Calculated properties

Formula, Symmetry, Case, Method, Remark, Result, measured
Pd6GeBi, "R-3m, No. 166", +1.5% biaxial strain in the (0001) plane, DFT-r2SCAN, -, atomic volume 16 Å³ per atom, -
cadmium telluride, -, +2% biaxial strain in the (111) plane, GW (G0W0 from PBE), -, calculated energy band gap 0.9 eV, "unstrained CdTe (β, F-43m): band gap 1.44 eV (300 K)"
Ni2InBi, "P4mm, No. 99", -, DFT-PBEsol, -, min. optical phonon freq. at Γ (imag. as negative) 58.14 1/cm, -
Ge2STe, Cm, -1.5% biaxial strain in the (100) plane, revPBE, -, calculated minimum vertical band gap 0.419 eV, -
Bi3Ge, "Cm, No. 8", -, DFT-PBE, -, E_form 0.1 eV/atom, -
In2Al2P3Sb, "Amm2, No. 38", Ima2 order, rev-vdW-DF2, -, K0 61 GPa, -
Rb2Cd2Cl3I3, "P-4m2, No. 115", -, DFT-HSE06, -, calculated energy band gap 1.3 eV, -
NbWSe4, P-6m2, -3.6% biaxial strain in the (0001) plane, DFT (LDA), -, mean density of states in a window of roughly ±0.2 eV centred on EF 0.535 states/eV per atom; energy difference ΔE with respect to the unstrained lattice 39.16 meV/atom; mean biaxial stress (tension positive) -8.713 GPa, -
WZ aluminum arsenide, -, +3% biaxial strain in the (0001) plane, DFT-PBE, without LO-TO splitting, ω_max(Γ) 338 1/cm, "unstrained AlAs (zinc blende, F-43m): highest zone-centre phonon 363 cm⁻¹ (Raman)"
α-tungsten trioxide, "P4/nmm, No. 129", +4.5% shear strain between [001] and [110], GLLB-SC, doubtful, direction-averaged hole mass mh (harmonic mean) 1.677 m₀, -
palmierite-type Ba3Nb2O8, -, +4.5% uniaxial strain along [1-100], DFT-PBE, -, energy difference ΔE with respect to the unstrained lattice 5.690 meV/atom; axial stress under uniaxial loading (tensile positive) 2.076 GPa, -
Ru4GeSi3, "R3, No. 146", +2% biaxial strain in the (0001) plane, PET-OMAD-S (machine-learned potential), -, atomic volume 14 Å³ per atom, -
RuCoNi3Al5, "Amm2, No. 38", -, PET-OMat-S (machine-learned potential), -, G_Hill 74.46 GPa; VRH-averaged elastic modulus E 194.4 GPa; Poisson's ratio (Hill) 0.306; isotropic aggregate VP 6.466 km/s; vt (polycrystal) 3.421 km/s; Debye temperature from elastic constants 493.3 K, -
W4PI, "P4mm, No. 99", -, DFT-r2SCAN, doubtful: it includes the strain energy of another functional's geometry, E_form 0.3 eV/atom, -
Ge3Si2C3, "Pm, No. 6", -, PBE+D3, -, mean density of states in a window of roughly ±0.2 eV centred on EF 0.064 states/eV per atom, -
FeCoPdNi, "Pmmm, No. 47", +1.5% uniaxial strain along [010], DFT-PBE, -, atomic volume 12 Å³ per atom, -